How well do first-principles methods describe half-Heusler ZrNiSn (F-43m)?

Density. Calculations give 7.978 g/cm³ with PBEsol, 7.88 g/cm³ with HSE06, 7.81 g/cm³ with r2SCAN, 7.88 g/cm³ with r2SCAN+rVV10, 7.87 g/cm³ with r2SCANh and 7.67 g/cm³ with PBE. Experiment gives 7.81 g/cm³ (MgAgAs type, X-ray density, X-ray powder diffraction).

Volume. Calculations give 18.78 Å³/atom with r2SCAN+D3, 19.6 Å³/atom with revPBE, 19.46 Å³/atom with CHGNet 0.3.0 (machine-learned potential), 20.75 Å³/atom with vdW-DF2, 18.64 Å³/atom with PBEsol, 18.09 Å³/atom with HSE06+D3, 18.05 Å³/atom with LDA, 18.7 Å³/atom with MS2, 18.77 Å³/atom with PBE+D3, 18.86 Å³/atom with PBE0, 19.33 Å³/atom with MACE-MPA-0 (a learned potential that was trained on PBE), at its own relaxed structure and not DFT's, 18.87 Å³/atom with HSE06, 19.38 Å³/atom with PBE and 19.05 Å³/atom with r2SCAN. Experiment gives 19.04 Å³/atom (diffraction).